DFT results

Task: estimate the r²SCAN+rVV10 result for W3Mo (space group Fm-3m).
Answer: calculated VBM–CBM gap 0.0 eV

Task: estimate the r²SCANh result for monoclinic KBa16Cu15O24 (space group No. 8).
Answer: E_form -1.9 eV per atom

Q: What does r²SCAN+rVV10 give for NiGa3(NO2)4(NO3)16 (space group P1) (remark: the magnetic order is undecided)?
A: The maximum local moment m_max is 1.89 Bohr magnetons, the magnetization is 0.04 T and the FM stabilisation energy against the most favourable competing order is 0.0 meV per magnetic atom.

Q: What does r²SCAN+rVV10 give for a (0001)-oriented Ti2PbC MAX phase surface?
A: The vacuum work function is 4.7 eV.

In experiments on IrSi3P3 (Cm), the smallest direct gap is 1.8 eV (powder, diffuse reflectance).
Task: estimate the HSE06 hybrid DFT result for triclinic IrSi3P3 (space group No. 1).
Answer: calculated direct gap E_g^dir 2.08 eV and calculated E_gap with SO coupling 1.47 eV

Q: What does r²SCAN+rVV10 give for monoclinic GeTeS (space group No. 14)?
A: The V/N is 29 Å3/atom.

Task: estimate the r2SCAN meta-GGA result for orthorhombic Y5Si2Te2 (space group No. 64).
Answer: shear modulus G 38 GPa and elastic modulus (E) 94 GPa

Q: What does r2SCAN meta-GGA give for monoclinic Pt11InGe24 (space group No. 10)?
A: The calculated density is 10.10 g/cc, the E_hull (compound itself excluded from the hull) is 49 meV per atom, the E_coh per atom is 4.66 eV per atom and the Fermi-level density of states is 0.34 per eV per atom.

Q: What does band alignment in G0W0 (on r²SCAN's bands) give for a (0001)-oriented rhombohedral AlGeTe surface (space group No. 166)?
A: The E_vac − E_VBM at the G0W0 level is 5.20 eV and the G0W0 electron affinity of the most stable surface is 3.88 eV.

Task: estimate the r²SCAN, against HSE06's band edges result for interstitial Ag in La6WO12 (space group R-3).
Answer: E_C − E_D 0.97 eV and ionization energy of the deepest defect level, measured from the nearer band edge 1.50 eV

Task: estimate the r²SCAN+rVV10 result for orthorhombic AgMg2GaS4 (space group No. 31).
Answer: calculated density 3.35 g/cc, E_hull (compound itself excluded from the hull) 27 meV per atom and E_coh per atom 3.90 eV per atom

Task: estimate the GW (G₀W₀@HSE06) result for tetragonal AgHg2GaTe4 (space group No. 121) (start: HSE06).
Answer: calculated VBM–CBM gap 0.8 eV

Q: What does RPBE against the same mixture relaxed again give for TaV2C (space group Cmcm) (compare: mixture)?
A: The RPBE formation energy with respect to the mixture of competing phases is 79 meV per atom.

Q: What does HSE06 hybrid DFT give for Sr2Nb2O7 (space group Cmc21)?
A: The HSE06 minimum same-k energy spacing from the lowest conduction band to the next near the conduction band minimum (up to 5 eV) is 0.11 eV.

Q: What does r²SCAN+rVV10 give for PtAgBi2 (space group P-3m1)?
A: The shear modulus G is 24 GPa and the elastic modulus (E) is 65 GPa.

Q: What does HSE06 hybrid DFT give for monoclinic ZnMnSi2O6 (space group No. 15)?
A: The calculated direct gap E_g^dir is 4.10 eV.

Task: estimate the r²SCAN+rVV10 result for InSbSe (space group Pbam).
Answer: shear modulus G 14 GPa and elastic modulus (E) 34 GPa

Q: What does r²SCAN+rVV10 give for trigonal CuSn2Sb3 (space group No. 156)?
A: The total magnetic moment per atom is 0.0 μB per atom.

Task: estimate the HSE06 hybrid DFT result for monoclinic InAl2P3 (space group No. 9).
Answer: E_form -0.6 eV per atom

Q: What does r²SCAN, against HSE06's band edges give for Ti on P's site in MgP2 (space group Pna21)?
A: The E_C − E_D is 1.70 eV, the acceptor transition level relative to the valence band maximum is 1.63 eV, the ionization energy of the deepest defect level, measured from the nearer band edge is 0.42 eV, the defect emission peak energy is 1.50 eV and the classical capture barrier is 2.50 eV.

Task: estimate the r2SCAN meta-GGA result for a (010)-oriented triclinic Y17Bi6SbO36 surface (space group No. 1).
Answer: surface energy σ 0.9 J/m^2

Q: What does HSE06, as a correction to r²SCAN+rVV10 give for a (010)-oriented monoclinic Ta3O6N surface (space group No. 8)?
A: The HSE06 ionization potential is 7.60 eV and the EA (HSE06) is 4.24 eV.

Task: estimate the r²SCAN+D4 result for a (11-20)-oriented trigonal ZrWMoO8 surface (space group No. 156).
Answer: surface energy σ 0.9 J/m^2

Experimentally, Ga0.5In0.5As (alloy) has a band gap of 0.8 eV (polycrystal, 100 K, direct, n = 5e16 to 2.5e18 cm-3, photoconductivity).
Task: estimate the DD-r²SCANH with spin-orbit coupling result for CuAu-I ordered InGaAs2 (space group P-4m2).
Answer: calculated VBM–CBM gap 0.6 eV

Q: What does r2SCAN meta-GGA give for the (001) surface of Sr16AlRh7Ta8O48 (space group I4/m)?
A: The surface energy σ is 1.4 J/m^2.

Task: estimate the r²SCANh result for rhombohedral Mg16Sn15AsO48 (space group No. 146).
Answer: calculated VBM–CBM gap 1.2 eV

Task: estimate the OFR2 result for B2 TiCo (space group No. 221).
Answer: maximum local moment m_max 1.15 Bohr magnetons, magnetization 0.39 T, absolute spin polarisation at the Fermi level 67 % and FM stabilisation energy against the most favourable competing order 48 meV per magnetic atom

Task: estimate the r2SCAN meta-GGA result for orthorhombic Mg2GaSbN4 (space group No. 31).
Answer: E_form -0.6 eV per atom

Task: estimate the r²SCAN+rVV10 result for monoclinic InAl2Sb3 (space group No. 9).
Answer: calculated direct gap E_g^dir 1.33 eV

Task: estimate the r²SCAN+U result for RbBa2Cr2F11 (space group I4/mmm).
Answer: V/N 17 Å3/atom

Q: What does r²SCANh give for monoclinic ordered Hg0.5Cd0.5O (space group No. 12)?
A: The calculated direct gap E_g^dir is 1.80 eV, the calculated density is 8.95 g/cc and the E_hull (compound itself excluded from the hull) is -17 meV per atom.

Task: estimate the r²SCAN+rVV10 result for two-layer pseudowollastonite (CaSiO3) (space group C2/c).
Answer: calculated VBM–CBM gap 5.4 eV